Measurements on undoped ZnF2 (P42/mnm) find a band gap of 7.0 eV.
Task: estimate the HSE06 result for a neutral F interstitial in rutile ZnF2 (P42/mnm) (24-atom cell).
Answer: calculated widest gap in the density of states around E_F 3.146 eV, calculated HOMO-LUMO energy gap ΔE_HL 2.889 eV, total magnetic moment per cell 1 μ_B and largest local spin magnetic moment μ_spin 0.464 μ_B

Task: estimate the HSE06 result for In2AlP2As (P3m1).
Answer: calculated widest gap in the density of states around E_F 1.473 eV and calculated HOMO-LUMO energy gap ΔE_HL 1.473 eV

Task: estimate the LAK result for cubic ZrOS.
Answer: calculated widest gap in the density of states around E_F 3.067 eV and calculated HOMO-LUMO energy gap ΔE_HL 3.067 eV

Q: What does PBE give for VZn₂AsO₇ (Cm)?
A: The calculated widest gap in the density of states around E_F is 2.595 eV and the calculated HOMO-LUMO energy gap ΔE_HL is 2.595 eV.

Q: What does PBE give for an iron dopant on a scandium site (Fe_Sc) (site 2 of 3) in Al₂Sc₃InN₆ (P3m1) (1/9 substitution)?
A: The calculated widest gap in the density of states around E_F is 1.176 eV and the calculated HOMO-LUMO energy gap ΔE_HL is 1.176 eV.

Q: What does PBE give for a neutral O vacancy (site 1 of 4) in HfZrO4 (Pc) (24-atom cell)?
A: The calculated widest gap in the density of states around E_F is 2.253 eV and the calculated HOMO-LUMO energy gap ΔE_HL is 1.142 eV.

Q: What does B3LYP give for ordered CdS₀.₅Te₀.₅ (P3m1) (+3% biaxial strain in the (0001) plane, indexed on the ordered cell)?
A: The calculated widest gap in the density of states around E_F is 1.423 eV and the calculated HOMO-LUMO energy gap ΔE_HL is 1.423 eV.

Q: What does HSE06 give for ordered Sn₀.₆₂₅Si₀.₃₇₅ (Cm)?
A: The calculated widest gap in the density of states around E_F is 0.207 eV and the calculated HOMO-LUMO energy gap ΔE_HL is 0.207 eV.

Task: estimate the PBEsol+D3(BJ) result for a phosphorus dopant on an oxygen site (P_O) (site 2 of 2) in ZnCdSiO₄ (I2₁2₁2₁) (1/16 substitution).
Answer: calculated widest gap in the density of states around E_F 0.697 eV and calculated HOMO-LUMO energy gap ΔE_HL 0.697 eV

Task: estimate the PBE result for an arsenic dopant on a silicon site (As_Si) (site 4 of 6) in ordered Ge₀.₄Si₀.₆ (Cm) (1/18 substitution) (remark: doubtful: the k-points may have missed a band edge, or a crossing of bands).
Answer: calculated widest gap in the density of states around E_F 0.579 eV

Q: What does GFN1-xTB (tight binding) give for a hafnium dopant on a titanium site (Hf_Ti) in TiSi₃C₄ (P4̄m2) (1/4 substitution)?
A: The calculated widest gap in the density of states around E_F is 0.628 eV and the calculated HOMO-LUMO energy gap ΔE_HL is 0.628 eV.

Task: estimate the r2SCAN result for a neutral scandium vacancy (V_Sc) (site 1 of 2) in SnAu₂Sc₂Ge (P4̄m2) (cell size N_atoms = 24).
Answer: calculated widest gap in the density of states around E_F 0.359 eV and calculated HOMO-LUMO energy gap ΔE_HL 0.000 eV

Q: What does HSE06 give for a neutral mercury vacancy (V_Hg) (site 2 of 2) in ZnHgCdS₃ (P3m1) (cell size N_atoms = 36) (remark: doubtful: the moment doesn't fit the electron count, so bands are partly filled on this k-mesh)?
A: The calculated widest gap in the density of states around E_F is 1.256 eV, the calculated HOMO-LUMO energy gap ΔE_HL is 0.000 eV, the total magnetic moment per cell is 1 μ_B and the largest local spin magnetic moment μ_spin is 0.141 μ_B.

Q: What does PBE0@PBE give for AlInCdO₄ (R3m)?
A: The calculated widest gap in the density of states around E_F is 3.151 eV and the calculated HOMO-LUMO energy gap ΔE_HL is 3.151 eV.

Q: What does revPBE+D3 give for a neutral gallium vacancy (V_Ga) (site 1 of 2) in Ga₂InN₃ (P6₃mc) (cell size N_atoms = 36) (remark: doubtful: the moment doesn't fit the electron count, so bands are partly filled on this k-mesh)?
A: The calculated widest gap in the density of states around E_F is 0.224 eV and the calculated HOMO-LUMO energy gap ΔE_HL is 0.000 eV.

Task: estimate the PBE+D3(BJ) result for a neutral Mg-on-I antisite in CdI2-type MgI2 (P-3m1) (27-atom cell).
Answer: calculated widest gap in the density of states around E_F 2.238 eV and calculated HOMO-LUMO energy gap ΔE_HL 0.000 eV

Q: What does LDA give for AlScIn₂O₆ (P6̄m2)?
A: The calculated widest gap in the density of states around E_F is 2.136 eV and the calculated HOMO-LUMO energy gap ΔE_HL is 2.136 eV.

Task: estimate the LDA result for Ge3Si3N8 (P-6).
Answer: calculated widest gap in the density of states around E_F 2.970 eV and calculated HOMO-LUMO energy gap ΔE_HL 2.970 eV

Q: What does HSE06@PBE give for neutral interstitial sulfur (Sᵢ) in ordered WS₁.₅Se₀.₅ (P3m1) (cell size N_atoms = 24)?
A: The calculated widest gap in the density of states around E_F is 0.780 eV and the calculated HOMO-LUMO energy gap ΔE_HL is 0.780 eV.

Task: estimate the HSE06 result for an arsenic dopant on a selenium site (As_Se) (site 1 of 4) in ordered Cd₀.₇₅Zn₀.₂₅Se (P3m1) (x_As = 6.25%).
Answer: calculated widest gap in the density of states around E_F 1.263 eV and calculated HOMO-LUMO energy gap ΔE_HL 0.000 eV

Experimentally, MoSSe (P3m1) has an optical gap of 1.68 eV (film, 1 layer, photoluminescence).
Q: What does LDA give for MoSSe (Cm)?
A: The calculated widest gap in the density of states around E_F is 0.676 eV and the calculated HOMO-LUMO energy gap ΔE_HL is 0.676 eV.

In experiments on YKS2 (R-3m), the band gap is 4.01 eV (doped, band edge in photoluminescence excitation).
Q: What does SCAN give for YKS₂ (R3̄m)?
A: The calculated widest gap in the density of states around E_F is 2.757 eV and the calculated HOMO-LUMO energy gap ΔE_HL is 2.757 eV.

Task: estimate the PBE0 result for Sc₄O₃S₃ (R32).
Answer: calculated widest gap in the density of states around E_F 3.205 eV and calculated HOMO-LUMO energy gap ΔE_HL 3.205 eV

Task: estimate the HSE06 result for ordered Hf₀.₂₅Ti₀.₇₅O₂ (Immm).
Answer: calculated widest gap in the density of states around E_F 3.486 eV and calculated HOMO-LUMO energy gap ΔE_HL 3.486 eV